Simulation summary

When CaSi2O5 (C2/c) is measured, a = 6.342 Å (single crystal, single-crystal X-ray diffraction at room pressure, on the paper's own axes). With revPBE, we obtain for monoclinic CaSi2O5 a lattice constant a of 6.500 Å, a lattice constant b of 8.509 Å, a lattice constant c of 6.682 Å and a cell angle β of 113.81 degrees.
In experiments on BaTi4O9 (Pmmn), a = 3.794, b = 14.527, c = 6.293 Å (on the paper's own axes). Calculations on BaTi4O9 (Pmmn, orthorhombic) with revPBE+D3 yield a lattice constant a of 3.796 Å, a lattice constant b of 14.569 Å and a lattice constant c of 6.326 Å.